Calculated properties

HSE06 run on RbGdZnTe3 in Cmcm finished: calculated direct band gap = 2.14 eV, calculated Eg (with SOC) = 1.86 eV
HSE06 run on LiBa₃RuO₆ in R-3c, No. 167 finished: calculated direct band gap = 2.91 eV
HSE06 run on W₆PCl₁₇ in C2, No. 5 finished: calculated direct band gap = 1.49 eV
r2SCAN run on Yb(SeO3)F in P21/c finished: calculated direct band gap = 0.61 eV, calculated Eg (with SOC) = 0.59 eV
HSE06 run on RaTcF₆ in R-3m, No. 166 finished: calculated direct band gap = 4.33 eV
HSE06 run on BaSi₆N₈ in Imm2, No. 44 finished: calculated direct band gap = 4.94 eV, calculated Eg (with SOC) = 4.52 eV
HSE06 run on GdYFe₂O₆ in Pmc2₁, No. 26 finished: calculated direct band gap = 3.65 eV
r2SCAN+rVV10 run on Cu₂HgI₃Br in Cm, No. 8 finished: calculated direct band gap = 0.61 eV, calculated Eg (with SOC) = 0.50 eV
HSE06 run on EuRuCdH₆ in F-43m, No. 216 finished: calculated direct band gap = 1.77 eV
HSE06 run on Ca2MgIrO6 in C2/m finished: calculated direct band gap = 1.84 eV
HSE06 run on C9H13NO4 in Cc finished: calculated direct band gap = 4.57 eV, calculated Eg (with SOC) = 4.32 eV
HSE06 run on Li₅Fe₃O₂F₁₀ in P1, No. 1 finished: calculated direct band gap = 3.13 eV
HSE06 run on Cs₂Ni₃Se₄ in Fmmm, No. 69 finished: calculated direct band gap = 2.31 eV, calculated Eg (with SOC) = 1.95 eV
HSE06 run on Bi₂(SO₄)₃ in C2/c, No. 15 finished: calculated direct band gap = 6.04 eV, calculated Eg (with SOC) = 4.87 eV, calculated spin-orbit-corrected direct band-gap energy = 4.88 eV
r2SCAN+U run on CdCoPuO₆ in P-31c, No. 163 finished: calculated direct band gap = 1.26 eV, calculated Eg (with SOC) = 0.88 eV
GW (G0W0@r2SCAN) run on Zn₃V₂O₈ in Cmce, No. 64 finished: calculated direct band gap = 4.77 eV, quasiparticle renormalization factor Z at the VBM = 0.75, renormalisation factor Z at the conduction-band minimum = 0.73, calculated Eg (with SOC) = 4.70 eV, calculated spin-orbit-corrected direct band-gap energy = 4.77 eV [measured: band gap 2.96 eV (powder, UV-vis absorption edge with integrating sphere)]